[HSE06] sphalerite-type CdTe, at 2 GPa: theoretical bandgap = 1.73 eV; vs expt.: CdTe (F-43m) at ambient pressure: band gap 1.5 eV (bulk)
[PBEsol+D3(BJ)] CdH2O2 (space group P-3m1): theoretical bandgap = 1.59 eV; vs expt.: CdH2O2 (P-3m1): band gap 4.45 eV (nanostructure, 40 nm, optical absorption)
[LDA] hexagonal MgB2, at 5 GPa: theoretical bandgap = 0.00 eV; vs expt.: MgB2 (P6/mmm) at ambient pressure: band gap 0 eV (a metal, no gap)
[HSE06] cubic Na3Sb (space group Fm-3m): theoretical bandgap = 1.14 eV; vs expt.: Na3Sb (hexagonal, Na3As type, P63/mmc): band gap 1.1 eV (n-type)